Formula, Symmetry, System, Theory, Remark, Result, observed
NbLi7O6, "R3, #146", +2% (10-10) biaxial strain, DFT (PBEsol), -, lattice constant c 14.82 Å; density 3.002 g/cm³; mean distance to the nearest neighbour 1.928 Å; shortest distance from O to its first shell of neighbours 1.869 Å; longest distance from O to its first shell of neighbours 2.115 Å; strain normal to the (10-10) plane -1.471 %, -
NbLi3O8, "I-42m, #121", -, DFT (PBEsol), doubtful, lattice constant c 8.017 Å, -
Au4V, "I4/m, #87", +2.4% (110) biaxial strain, DFT (PBE), -, lattice constant c 4.141 Å; density 15.91 g/cm³; mean distance to the nearest neighbour 2.848 Å; shortest distance from V to its first shell of neighbours 2.849 Å; longest distance from V to its first shell of neighbours 2.948 Å; strain normal to the (110) plane -2.765 %, "unstrained Au4V (Ni4Mo type, I4/m): c = 3.98 Å (ordered, body-centred tetragonal cell)"
SiGe, P-6m2, +1.6% uniaxial strain along [11-20], DFT (PBE), -, lattice constant c 13.01 Å; density 3.769 g/cm³; mean distance to the nearest neighbour 2.420 Å; shortest distance from Si to its first shell of neighbours 2.391 Å; longest distance from Si to its first shell of neighbours 2.438 Å; mean transverse strain -0.357 %, -
hexagonal InN, -, +1% (10-10) biaxial strain, DFT (PBEsol), -, lattice constant c 5.773 Å; density 6.827 g/cm³; mean distance to the nearest neighbour 2.162 Å; shortest distance from N to its first shell of neighbours 2.162 Å; longest distance from N to its first shell of neighbours 2.176 Å; strain normal to the (10-10) plane -0.902 %, "unstrained InN (P63mc): a = 3.533, c = 5.693 Å (300 K); unstrained InN (hexagonal, P63mc): density = 6.88 g/cm³ (298 K)"
Zn5MgO6, "P-4m2, #115", +0.75% strain applied along the [100] axis, DFT (PBE), -, lattice constant c 13.72 Å; density 5.009 g/cm³; mean distance to the nearest neighbour 2.000 Å; shortest distance from Zn to its first shell of neighbours 2.003 Å; longest distance from Zn to its first shell of neighbours 2.008 Å; mean transverse strain -0.259 %, -
SnMgO2, "P4mm, #99", -, PBE+D3(BJ), doubtful, lattice constant c 4.580 Å, -
Ba2Zr6BCl17, I4/m, +1.2% biaxial strain in the (110) plane, DFT (PBEsol), -, lattice constant c 9.965 Å; density 3.635 g/cm³; mean distance to the nearest neighbour 2.532 Å; shortest distance from Zr to its first shell of neighbours 2.281 Å; longest distance from Zr to its first shell of neighbours 2.665 Å; strain normal to the (110) plane -0.756 %, "unstrained Ba2Zr6BCl17 (I4/m): a = 11.473, c = 9.881 Å (diffraction)"
NbTa2N3, "P-6, #174", -1.5% (10-10) biaxial strain, DFT (PBE), -, lattice constant c 2.878 Å; density 12.13 g/cm³; mean distance to the nearest neighbour 2.078 Å; shortest distance from N to its first shell of neighbours 2.032 Å; longest distance from N to its first shell of neighbours 2.176 Å; strain normal to the (10-10) plane 1.106 %, -
GaInNSb, "R3m, #160", +1.6% (10-10) biaxial strain, DFT (PBE), -, lattice constant c 20.36 Å; density 5.827 g/cm³; mean distance to the nearest neighbour 2.212 Å; shortest distance from N to its first shell of neighbours 1.954 Å; longest distance from N to its first shell of neighbours 1.954 Å; strain normal to the (10-10) plane -1.724 %, -
Ti3AlC2, P63/mmc, +2% uniaxial strain along [11-20], DFT (PBE), -, lattice constant c 18.59 Å; density 4.165 g/cm³; mean distance to the nearest neighbour 2.231 Å; shortest distance from C to its first shell of neighbours 2.072 Å; longest distance from C to its first shell of neighbours 2.218 Å; mean transverse strain -0.361 %, "unstrained Ti3AlC2 (312 MAX, P63/mmc): c = 18.42 Å (powder); unstrained Ti3AlC2 (hexagonal, P63/mmc): density = 4.25 g/cm³"
Mn3Cu3ZnAl5, P4mm, +0.8% uniaxial strain along [100], DFT (PBEsol), -, lattice constant c 19.68 Å; density 6.041 g/cm³; mean distance to the nearest neighbour 2.555 Å; shortest distance from Mn to its first shell of neighbours 2.543 Å; longest distance from Mn to its first shell of neighbours 2.797 Å; mean transverse strain -0.297 %, -
GaInCdSe4, "I-4, #82", -4.5% (110) biaxial strain, r2SCAN meta-GGA, -, lattice constant c 10.90 Å; density 5.629 g/cm³; mean distance to the nearest neighbour 2.459 Å; shortest distance from Se to its first shell of neighbours 2.390 Å; longest distance from Se to its first shell of neighbours 2.662 Å; strain normal to the (110) plane 3.181 %, -
Fe5NiO8, R-3m, -1.5% biaxial strain in the (10-10) plane, DFT (PBE), not the ground state; doubtful, lattice constant c 14.20 Å; density 5.672 g/cm³; mean distance to the nearest neighbour 1.922 Å; shortest distance from Fe to its first shell of neighbours 1.897 Å; longest distance from Fe to its first shell of neighbours 1.979 Å; strain normal to the (10-10) plane 1.919 %, -
Sn2ZnCdO6, "R3, #146", +0.75% (10-10) biaxial strain, DFT-LDA, -, lattice constant c 14.32 Å; density 7.114 g/cm³; mean distance to the nearest neighbour 2.048 Å; shortest distance from O to its first shell of neighbours 2.028 Å; longest distance from O to its first shell of neighbours 2.284 Å; strain normal to the (10-10) plane -0.666 %, -
beta-Si3N4, P63/m, -0.75% biaxial strain in the (10-10) plane, DFT (PBEsol), -, lattice constant c 2.889 Å; density 3.207 g/cm³; mean distance to the nearest neighbour 1.731 Å; shortest distance from Si to its first shell of neighbours 1.729 Å; longest distance from Si to its first shell of neighbours 1.741 Å; strain normal to the (10-10) plane 0.557 %, "unstrained Si3N4 (β, P63/m): a = 7.59, c = 2.9 Å, density = 3190 kg/m³ (theoretical pore-free density)"
Sr6Li2SbAsO12, "R-3, #148", +0.8% (11-20) biaxial strain, r2SCAN meta-GGA, -, lattice constant c 11.15 Å; density 5.112 g/cm³; mean distance to the nearest neighbour 2.097 Å; shortest distance from As to its first shell of neighbours 1.872 Å; longest distance from As to its first shell of neighbours 1.875 Å; strain normal to the (11-20) plane -0.498 %, -
Ru11Mo, "R32, #155", +1% strain applied along the [1-100] axis, DFT (PBE), -, lattice constant c 25.81 Å; density 11.96 g/cm³; mean distance to the nearest neighbour 2.652 Å; shortest distance from Ru to its first shell of neighbours 2.641 Å; longest distance from Ru to its first shell of neighbours 2.762 Å; mean transverse strain -0.238 %, -
rutile TiO2, P42/mnm, +1.5% biaxial strain in the (100) plane, DFT (PBE), -, lattice constant c 3.008 Å; density 4.103 g/cm³; mean distance to the nearest neighbour 1.972 Å; shortest distance from O to its first shell of neighbours 1.972 Å; longest distance from O to its first shell of neighbours 2.005 Å; strain normal to the (100) plane -1.811 %, "unstrained TiO2 (rutile, P42/mnm): a = 4.594, c = 2.959 Å, density = 4.1 g/cm³ (powder)"
Re4S2SeTe5, "P3m1, #156", -, rev-vdW-DF2, doubtful, lattice constant c 27.18 Å, -
CoKF3, "P4/mmm, #123", -2% strain applied along the [100] axis, DFT (PBEsol), -, lattice constant c 4.077 Å; density 3.981 g/cm³; mean distance to the nearest neighbour 2.160 Å; shortest distance from K to its first shell of neighbours 2.817 Å; longest distance from K to its first shell of neighbours 2.871 Å; mean transverse strain 0.691 %, "unstrained CoKF3 (perovskite, Pm-3m): density = 3.82 g/cm³"
Co3Ir2Si10, R-3m, -1.6% biaxial strain in the (010) plane, DFT (PBEsol), -, lattice constant c 47.30 Å; density 6.984 g/cm³; mean distance to the nearest neighbour 2.281 Å; shortest distance from Ir to its first shell of neighbours 2.405 Å; longest distance from Ir to its first shell of neighbours 2.488 Å; strain normal to the (010) plane 1.736 %, -
ordered Al0.5In1.5O3, "R3, #146", -2.4% (11-20) biaxial strain, DFT (PBE), -, lattice constant c 13.92 Å; density 6.676 g/cm³; mean distance to the nearest neighbour 1.993 Å; shortest distance from O to its first shell of neighbours 1.899 Å; longest distance from O to its first shell of neighbours 2.329 Å; strain normal to the (11-20) plane 1.970 %, -
ordered Ga0.5Al0.5P, "P-4m2, #115", +0.8% strain applied along the [100] axis, DFT (PBE), -, lattice constant c 5.481 Å; density 3.143 g/cm³; mean distance to the nearest neighbour 2.384 Å; shortest distance from Al to its first shell of neighbours 2.380 Å; longest distance from Al to its first shell of neighbours 2.386 Å; mean transverse strain -0.184 %, -